Calculations on WMn4N5 (space group P63/mmc) with r²SCAN yield a volume per atom of 9.6 Å³/atom.
Calculations on AlCoSi (space group I4/mmm) with r²SCAN yield a volume per atom of 13.7 Å³/atom.
Calculations on cubic hafnium(IV) nitride with r²SCAN yield a volume per atom of 10.8 Å³/atom. Experimentally, it has a volume of 10.75 Å³/atom (diffraction).
With r²SCAN, we obtain for Sn3PbPd2 (space group P-4m2) a volume per atom of 23.4 Å³/atom.
Calculations on cubic platinum dibismuthide with GGA-PBE yield a volume per atom of 26.6 Å³/atom. Experiment gives PtBi2 (Pa-3) a volume of 25.09 Å³/atom (diffraction).
Calculations on AlVHf (space group Cm) with r²SCAN yield a volume per atom of 17.2 Å³/atom.
With r2SCAN+D4, we obtain for gallium trichloride (space group C2/m) a volume per atom of 29.1 Å³/atom. When GaCl3 (C2/m) is measured, the volume is 29.31 Å³/atom (diffraction).
Calculations on sodium lanthanum sulfide (space group P4/mmm) with HSE yield a volume per atom of 24.8 Å³/atom.
With HSE, we obtain for VFe2O5 (space group C2/c) a volume per atom of 12.2 Å³/atom.
With HSE, we obtain for MoTlCl6 (space group Cm) a volume per atom of 32.1 Å³/atom.
With r²SCAN, we obtain for Cu6NaAs3 (space group Cm) a volume per atom of 17.1 Å³/atom.
With r2SCAN+U+rVV10, we obtain for CrMnCs2Cl6 (space group I4/mmm) a volume per atom of 26.4 Å³/atom.
With r2SCAN+rVV10, we obtain for lead sulfate (space group Ama2) a volume per atom of 13.2 Å³/atom.
With GGA-PBE, we obtain for Ni2TbSi2 (space group I4/mmm) a volume per atom of 15.1 Å³/atom. As measured, it has a volume of 14.95 Å³/atom (diffraction).
Calculations on GaNaH3 (space group P21/c) with r²SCAN yield a volume per atom of 13.3 Å³/atom.
Calculations on RuBa2H6 (space group Fm-3m) with r²SCAN yield a volume per atom of 14.4 Å³/atom.
With r2SCAN+rVV10, we obtain for La2TeI2 (space group R-3m) a volume per atom of 38.6 Å³/atom.
With r2SCAN+rVV10, we obtain for NdPbSb2 (space group Pmmn) a volume per atom of 30.9 Å³/atom.
Calculations on VCoO4 (space group Cmcm) with r2SCAN+U yield a volume per atom of 10.6 Å³/atom.
With r2SCAN+D4, we obtain for Y2NI2F (space group Pccm) a volume per atom of 24.8 Å³/atom.
Calculations on rock salt sodium iodide with GGA-PBE yield a volume per atom of 34.9 Å³/atom. Experiment gives NaI (Fm-3m) a volume of 33.90 Å³/atom (diffraction).
Calculations on IrLu3Ca6 (space group P63/mmc) with r²SCAN yield a volume per atom of 35.8 Å³/atom.
With r²SCAN, we obtain for Ga2EuH8 (space group I-4) a volume per atom of 12.7 Å³/atom.
With r2SCAN+rVV10, we obtain for Cs3Sb2I9 (space group P-3m1) a volume per atom of 45.1 Å³/atom. Experimentally, Cs3Sb2I9 (P-3m1) has a volume of 46.04 Å³/atom (diffraction).
Calculations on NiGd2SiI (space group P63mc) with r2SCAN+rVV10 yield a volume per atom of 23.6 Å³/atom.
Calculations on orthorhombic TiSmO3 with r²SCAN yield a volume per atom of 11.9 Å³/atom.
Calculations on AgCsF3 (space group Pm-3m) with r2SCAN+rVV10 yield a volume per atom of 16.9 Å³/atom. Experiment gives AgCsF3 (I4/mcm) a volume of 17.94 Å³/atom (diffraction).
With r2SCAN+U, we obtain for Li2Ni3CoO8 (space group P-1) a volume per atom of 9.5 Å³/atom.
With GGA-PBE, we obtain for Zr6SiBi2 (space group P-62m) a volume per atom of 22.6 Å³/atom.
Calculations on AlLi5S4 (space group Pm) with HSE yield a volume per atom of 16.8 Å³/atom.
With GGA-PBE, we obtain for CaPt (space group P63/mmc) a volume per atom of 24.7 Å³/atom.
Calculations on Li3Be2In2F13 (space group P312) with r²SCAN yield a volume per atom of 13.1 Å³/atom.